Simulation summary

NiSi [Pmmn, orthorhombic]
functional: r2SCAN
minimum over directions of the r2SCAN phonon-limited resistivity ρ at 300 K: 7.12 μΩ cm
ρ_max/ρ_min over crystal directions in r2SCAN: 1.67
Ziman resistivity ρe-ph at T = 77 K: 1.24 μΩ cm
phonon-limited temperature coefficient of resistivity α (r2SCAN, 300 K): 0.385 % per K
r2SCAN Drude scattering time τ at 300 K: 19.6 fs
Drude plasma frequency calculated with r2SCAN: 5.10 eV
experiment: NiSi (Pnma): plasma energy = 3.8 eV (Drude fit to optical constants)

BeCuIrMg [F-43m, cubic]
functional: r2SCAN
minimum over directions of the r2SCAN phonon-limited resistivity ρ at 300 K: 7.13 μΩ cm
ρ_max/ρ_min over crystal directions in r2SCAN: 1
ρph(77 K) from Ziman's formula with r2SCAN: 1.17 μΩ cm
phonon-limited TCR at 300 K: 0.38 % per K
r2SCAN Drude scattering time τ at 300 K: 13.5 fs
Drude plasma frequency calculated with r2SCAN: 7.14 eV

La4As3Te [Cmmm, orthorhombic]
functional: r2SCAN
minimum over directions of the r2SCAN phonon-limited resistivity ρ at 300 K: 24.48 μΩ cm
ρ_max/ρ_min over crystal directions in r2SCAN: 1.14
ρph(77 K) from Ziman's formula with r2SCAN: 4.43 μΩ cm
phonon-limited temperature coefficient of resistivity α (r2SCAN, 300 K): 0.35 % per K
r2SCAN Drude scattering time τ at 300 K: 18.7 fs
Drude plasma frequency calculated with r2SCAN: 3.18 eV

BeMgSi [P6_3/mmc, hexagonal]
functional: r2SCAN
minimum over directions of the r2SCAN phonon-limited resistivity ρ at 300 K: 17.72 μΩ cm
ρ_max/ρ_min over crystal directions in r2SCAN: 1.91
ρph(77 K) from Ziman's formula with r2SCAN: 2.69 μΩ cm
phonon-limited temperature coefficient of resistivity α (r2SCAN, 300 K): 0.418 % per K
r2SCAN Drude scattering time τ at 300 K: 17.5 fs
Drude plasma frequency calculated with r2SCAN: 3.28 eV

KHg2-type Al2Sr
functional: r2SCAN
minimum over directions of the r2SCAN phonon-limited resistivity ρ at 300 K: 16.82 μΩ cm
ρ_max/ρ_min over crystal directions in r2SCAN: 2.79
ρph(77 K) from Ziman's formula with r2SCAN: 3.48 μΩ cm
phonon-limited temperature coefficient of resistivity α (r2SCAN, 300 K): 0.379 % per K
r2SCAN Drude scattering time τ at 300 K: 30.8 fs
Drude plasma frequency calculated with r2SCAN: 2.40 eV

Zn4Th [I4/mmm, tetragonal]
functional: r2SCAN
minimum over directions of the r2SCAN phonon-limited resistivity ρ at 300 K: 18.92 μΩ cm
ρ_max/ρ_min over crystal directions in r2SCAN: 1.17
ρph(77 K) from Ziman's formula with r2SCAN: 4.06 μΩ cm
phonon-limited temperature coefficient of resistivity α (r2SCAN, 300 K): 0.35 % per K
Drude transport lifetime τtr at T = 300 K: 9.1 fs
Drude plasma frequency calculated with r2SCAN: 5.19 eV

AlTi2C MAX phase
functional: r2SCAN
minimum over directions of the r2SCAN phonon-limited resistivity ρ at 300 K: 8.45 μΩ cm
ρ_max/ρ_min over crystal directions in r2SCAN: 3.92
Ziman resistivity ρe-ph at T = 77 K: 0.66 μΩ cm
phonon-limited temperature coefficient of resistivity α (r2SCAN, 300 K): 0.449 % per K
r2SCAN Drude scattering time τ at 300 K: 27.8 fs
Drude plasma frequency calculated with r2SCAN: 3.95 eV

Th2SbTe [Fm-3m, cubic]
functional: r2SCAN
minimum over directions of the r2SCAN phonon-limited resistivity ρ at 300 K: 22.87 μΩ cm
ρ_max/ρ_min over crystal directions in r2SCAN: 1
ρph(77 K) from Ziman's formula with r2SCAN: 4.80 μΩ cm
phonon-limited temperature coefficient of resistivity α (r2SCAN, 300 K): 0.343 % per K
r2SCAN Drude scattering time τ at 300 K: 12.4 fs
Drude plasma frequency calculated with r2SCAN: 4.15 eV